Task: estimate the r2SCAN result for Ti2SiCrC4 (P3m1, No. 156) (at the lattice parameters of Ti2SiMoC4).
Answer: bulk modulus 159 GPa

Task: estimate the PBEsol+DMFT result for FeNi3 (P4/mmm) (remark: not the ground state).
Answer: calculated band gap 0.0 eV

Task: estimate the rVV10 result for YRh2InGe (P4/nmm) (remark: doubtful: it includes the strain energy of another functional's geometry).
Answer: formation energy -0.7 eV per atom

Q: What does PBEsol give for Na2ZnBr4 (Cmmm) (+2% biaxial strain in the (001) plane)?
A: The volume is 29 Å³ per atom.
When unstrained Na2ZnBr4 (Pnma) is measured, the volume is 29.81 Å³/atom (diffraction).

Q: What does PET-MAD-S 1.6 (machine-learned potential) give for In5N2Sb3 (Cm)?
A: The shear modulus (Hill average) is 25.81 GPa, the Young's modulus (Hill average) is 68.18 GPa, the Poisson's ratio (Hill average) is 0.321, the longitudinal speed of sound in a polycrystal is 3.932 km/s, the transverse speed of sound in a polycrystal is 2.020 km/s and the elastic Debye temperature is 229.1 K.

Task: estimate the PBEsol+SOC result for Sn3GeSe8 (P-3m1, No. 164).
Answer: calculated smallest direct gap 0.294 eV

Q: What does PBEsol give for ZrNbMn2 (I4_1/amd, No. 141) (spin polarisation off)?
A: The volume is 15 Å³ per atom.

Task: estimate the SCAN result for germanium(IV) selenide (GeSe2) (P4_12_12, No. 92) (+1.5% [100]/[001] shear strain).
Answer: onset of strong absorption (10 per μm) 2.100 eV, reflectance at 589 nm 34.95 %, refractive index at 589 nm 3.827, extinction coefficient at 589 nm 0.482, refractive index at 193 nm 1.944 and extinction coefficient at 193 nm 1.837
When unstrained GeSe2 (phase not stated) is measured, the refractive index is 2.65 (at 589 nm, least principal value).

Q: What does revTPSS give for D022 niobium trialuminide (I4/mmm, No. 139) (under biaxial strain of +2% in the (110) plane)?
A: The density of states within about 0.2 eV of the Fermi level is 0.168 states/eV per atom, the mean Fermi velocity is 2.856 10⁵ m/s, the energy relative to the unstrained cell is 12.73 meV/atom and the mean in-plane stress, positive in tension is 6.318 GPa.

Q: What does r2SCAN give for SnPb2Si13 (P-42m, No. 111) (under biaxial strain of -1.2% in the (001) plane)?
A: The volume is 23 Å³ per atom.

Q: What does MACE-MPA-0 (machine-learned potential) give for Mn2FeCo4Ni5 (Pmm2, No. 25)?
A: The volume is 11 Å³ per atom.

Task: estimate the PBEsol result for Sc4Pd2AgIn (R-3m) (+0.5% biaxial strain in the (11-20) plane).
Answer: density of states within about 0.2 eV of the Fermi level 0.728 states/eV per atom, energy relative to the unstrained cell 0.364 meV/atom and mean in-plane stress, positive in tension 0.707 GPa

Q: What does OFR2 give for GeSi10C3 (R3m, No. 160) (remark: doubtful: it includes the strain energy of another functional's geometry)?
A: The formation energy is 0.6 eV per atom.

Task: estimate the HSE06 result for ZnInSnN3 (Cc, No. 9).
Answer: density 6.664 g/cm³, mean distance to the nearest neighbour 2.059 Å, lattice constant a 10.33 Å, lattice constant b 5.935 Å, lattice constant c 5.544 Å and β of the conventional cell 90.04 °

Task: estimate the SevenNet-l3i5 (machine-learned potential) result for Ru3Pt2PdNi6 (Pmm2, No. 25).
Answer: volume 13 Å³ per atom

Q: What does r2SCAN give for RhCo2Ni8 (C2/m) (-1.6% biaxial strain in the (010) plane)?
A: The density of states within about 0.4 eV of the Fermi level is 1.022 states/eV per atom, the spin polarisation near the Fermi level is -70.61 % and the largest spin moment on one atom is 1.941 μB.